When body-centered cubic strontium is calculated with PBEsol, the DOS within ~0.2 eV of EF is 1.133 states/eV per atom, the mean Fermi speed is 2.943 10⁵ m/s, the arithmetic mean of the Voigt and Reuss shear moduli is 7.44 GPa, the Hill Young's modulus EH is 18.75 GPa and the Poisson's ratio (Voigt–Reuss–Hill average) is 0.259. In experiments on Sr (Fm-3m), the shear modulus is 6.03 GPa. In experiments on Sr (α (A1), Fm-3m), the Young's modulus is 15.7 GPa (298 K) and the Poisson's ratio is 0.28 (298 K).

When In6 O12 W1 (space group R-3) (biaxially strained by +0.8% in the (10-10) plane) is calculated with PBEsol, the mean atomic volume is 12.5 Å^3/atom. As measured, unstrained In6 O12 W1 (R-3) has a volume of 12.19 Å³/atom (diffraction).

We ran PBEsol+DMFT on ScNi2InN (space group P4/mmm) and found that its largest long-lived d-shell local moment in the paramagnetic state is 0.142 μB, its maximum equal-time d-shell moment is 1.049 μB and its quasiparticle mass enhancement is 1.420.

When Th3P4-type trihafnium tetranitride (ε_[111] = +2.4%, uniaxial) is calculated with PBEsol, the calculated lowest direct bandgap is 1.000 eV. Measurements on unstrained Hf3N4 (I-43d) find a band gap of 1.8 eV (at an unstated temperature, by x-ray absorption and emission).

We ran r2SCAN on A15 Nb3Au and found that its mean atomic volume is 17.8 Å^3/atom. As measured, it has a volume of 17.66 Å³/atom (diffraction).

When Ge1 Ir2 Ti1 (space group Fm-3m) is calculated with PET-OMat-S (machine-learned potential), the mean atomic volume is 15.0 Å^3/atom.

When Sn2 Ti1 (space group Fddd) (in the MoSn2 lattice) is calculated with r2SCAN, the Debye temperature from elastic wave velocities is 292.1 K.

We ran r2SCAN on Ca2 Cu3 Ge2 P2 Pd1 (space group C2) (biaxially strained by +0.8% in the (001) plane) and found that its mean atomic volume is 16.8 Å^3/atom.